First-principles data

Crystal  Symmetry  System  Method  V/N [Å³ per atom]  expt.
Rb₄HCl₃  P4/mmm  -1.5% biaxial strain in the (100) plane  DFT (PBE)  35.0  -
scandium tantalate  P-4m2  at 4.5 GPa  DFT (PBEsol)  10.2  -
MgInAlO4  R3m  +1% uniaxial strain along [0001]  DFT (PBEsol)  11.2  -
TiPdNi₂Ge₄  Pm  -  MACE-MPA-0 (machine-learned potential)  15.3  -
SnWSe₄  P2/m  at 2 GPa  optB88-vdW  24.0  -
Li₂Pb₂Mg₂O₅  P-3m1  -  PET-MAD-S 1.6 (machine-learned potential)  11.9  -
NbCl₂I₂  Immm  -  rev-vdW-DF2  29.8  -
Zn3PbSn2P6  P-4m2  -  DFT (PBE)  23.7  -
ZrMoO₄F₂  Pmmm  -  RPBE  16.4  -
zirconium silicate  Cmmm  -  r2SCAN meta-GGA  10.3  ZrSiO4 (I41/amd): volume = 10.91 Å³/atom (diffraction)
Sn₂Ge₂Se₃Te  Pmmm  -  PET-OMat-S (machine-learned potential)  26.6  -
In₂GaAlO₆  P-6m2  -  PET-OMat-S (machine-learned potential)  11.6  -
Hf₂S₂SeTe  P3m1  -  vdW-DF  27.4  -
In2Al3As5  R3m  +1% biaxial strain in the (0001) plane  PET-OMAD-S+D3(BJ) (machine-learned potential)  24.6  -
CuPdNiGa  F-43m  at 2.5 GPa  DFT-LDA  12.0  -
Sr3HfTi2O9  P4/mmm  +0.8% biaxial strain in the (110) plane  MACE-MPA-0+D3(BJ) (machine-learned potential)  12.9  -
GaAlO₃  Cm  +0.75% biaxial strain in the (001) plane  DFT (PBEsol)  10.1  -
iron(II) selenide  P6₃/mmc  no spin  revPBE  14.7  FeSe (P63/mmc): volume = 17.06 Å³/atom (diffraction)
Hf3NbO8  P-4m2  -0.8% biaxial strain in the (110) plane  DFT (PBE)  11.0  -
GeSiO4  Cmmm  -0.75% uniaxial strain along [100]  rigid-ion Morse (force field)  8.8  -
RbGaO2  Fd-3m  +2% biaxial strain in the (001) plane  PET-OMat-S (machine-learned potential)  19.1  -
hexagonal close-packed platinum  -  -  PET-MAD-S 1.6 (machine-learned potential)  15.5  Pt (Fm-3m): volume = 15.08 Å³/atom (diffraction)
HfSnO₄  Cmmm  +2% biaxial strain in the (001) plane  DFT-LDA  12.4  -
CaNi₂B₂  Fddd  -  DFT (PBE)  12.6  -